First-principles data

Formula	Symmetry	System	Method	Remark	Result	expt.
NaLiAg6I8	F-43m	-	PET-OMAD-S (machine-learned potential)	-	B_0 24 GPa	-
arsenopyrite FeAsS	-	-	DFT (PBEsol)	doubtful	calculated direct gap E_g,dir 0.825 eV	band gap = 0.78 eV
ZrNCl	R-3m	sheet, 1 layer	PBE+D2	-	ionization energy 6.7 eV	-
HfSSe	P3m1	neutral S vacancy, under +1.5% of biaxial strain in the (0001) plane, 27-atom cell, from the pure elements	r2SCAN meta-GGA	doubtful: it includes the strain energy of another functional's geometry	defect formation enthalpy ΔH_f 4.4 eV	-
VW2	Fmmm	(001) surface, 6.5 Å film	DFT (PBEsol)	-	mean nearest-neighbour distance 2.582 Å; z_max − z_min of the slab's atomic positions 4.131 Å; shortest nearest-neighbor distance 2.582 Å	-
Cr2GaC MAX phase(11-20) slab	-	thickness t = 4.3 Å	DFT (PBEsol)	doubtful	mean nearest-neighbour distance 2.045 Å; z_max − z_min of the slab's atomic positions 3.068 Å; shortest nearest-neighbor distance 1.845 Å	-
TaRe	Cmmm	Sc substituting for Ta, 1 in 16	r2SCAN meta-GGA	-	substitution energy E_sub 0.4 eV	-
Ta3CN2(0 1 0) slab	Amm2	thickness t = 4.6 Å	DFT (PBE)	-	work function 4.3 eV	-
TiSiO4(0 0 1) slab	P2/c	thickness t = 8.9 Å	r2SCAN meta-GGA	-	E_vac − E_CBM 4.1 eV	-
HfZr3Se7S	C2	-	revTPSS	-	calculated electronic band gap 0.3 eV	-
Be2YNbSi2	P-3m1	neutral Be vacancy, 24-atom cell, from the pure elements	r2SCAN meta-GGA	-	defect formation enthalpy ΔH_f 0.8 eV	-
macedonite (PbTiO3)	-	neutral antisite lead on the titanium sublattice (PbTi), pure-element reservoirs, 30-atom supercell	DFT (PBEsol)	-	defect formation enthalpy ΔH_f 7.7 eV	-
zinc-blende SiGe	-	tin replacing germanium (SnGe), 1 of 16 replaced	r2SCAN meta-GGA	doubtful: it includes the strain energy of another functional's geometry	substitution energy E_sub 0.5 eV	-
BN	P-6m2	free-standing 2D crystal, 1-layer	DFT-LDA	-	calculated direct gap E_g,dir 4.502 eV	BN (hexagonal (layered), P63/mmc): smallest direct gap = 6.42 eV (film, 300 K, photocurrent excitation spectroscopy)
Sn2Si4C3Ge3	P3m1	neutral vacancy on the carbon sublattice (VC) (site 2 of 3), 36-site supercell	DFT-LDA	-	calculated E_LUMO − E_HOMO 0.000 eV	-
Pd3Ag(1 0 0) slab	I4/mmm	thickness t = 5.8 Å	EAM (force field)	-	surface energy per unit area 1.4 J m-2	-
FeMoPSb	Pm	-	r2SCAN meta-GGA	doubtful: it includes the strain energy of another functional's geometry	formation enthalpy -0.1 eV/atom	-
GeSiO4(1 1 0) slab	I4_1md	thickness t = 6.5 Å	RPBE	-	calculated electronic band gap 2.5 eV	-
Na5Cd2As3	I4/mmm	neutral Cd vacancy, 30-atom cell	r2SCAN meta-GGA	-	average outward breathing displacement of the defect's nearest neighbours 0.127 Å; largest displacement magnitude among host-lattice atoms 0.509 Å	-
BaSrZr2O6	Pmn21	-	DFT (PBE)	-	m_e* 0.63 mₑ	-
Lu2TaNbO8	Immm	-	DFT (PBEsol)	-	orientationally averaged effective hole mass (harmonic average) 2.333 mₑ	-
Mg2PBr	P-6m2	-	DFT (PBEsol)	-	lattice parameter along the a axis 4.584 Å; c lattice constant 5.329 Å; D_calc 2.731 g cm⁻³; mean nearest-neighbour distance 2.647 Å; average bond length from P to its 5 closest atoms 2.654 Å	-
TiSi3C4	P3m1	(11-20) surface, 6.3 Å film	HSE06 hybrid DFT	-	ionization energy 5.4 eV	-
WAlBi	I4mm	-	AM05	-	electronic density of states near the Fermi level (within about 0.4 eV) 0.344 states/eV per atom	-
PbSnTe2(1 1 0) slab	P4/mmm	thickness t = 6.4 Å	DFT (PBEsol)	-	E_vac − E_CBM 3.4 eV	-
MnP-type NiSi(0 0 1) slab	Pnma	thickness t = 14.0 Å	MACE-MPA-0 (machine-learned potential)	-	surface energy per unit area 1.9 J m-2	-
Cu2Al3(10-11) slab	R-3m	thickness t = 4.9 Å	EAM (force field)	-	surface energy per unit area 1.3 J m-2	-
antifluorite Mg2Sn(1 1 1) slab	-	thickness t = 7.9 Å	DFT (PBE)	-	surface energy per unit area 0.4 J m-2	-
layered hexagonal AlN(11-20) slab	-	thickness t = 8.3 Å	DFT-LDA	doubtful: it includes the strain energy of another functional's geometry	surface energy per unit area 2.4 J m-2	-
WSSe	R3m	free-standing 2D crystal, 2 monolayers	PBEsol+D3(BJ)-ATM	-	calculated electronic band gap 1.0 eV	WSSe (R3m): optical gap = 1.77 eV (film, 1 layer, 295 K, micro-photoluminescence peak)
ZrTe	P-6m2	-	RPBE	-	cell volume per atom 25 A^3/atom	volume = 23.68 Å³/atom (diffraction)
Cd2Zn3O5	R3m	magnesium replacing zinc (MgZn) (site 1 of 3), 1 of 9 replaced	DFT (PBEsol)	doubtful: it includes the strain energy of another functional's geometry	substitution energy E_sub -2.4 eV	-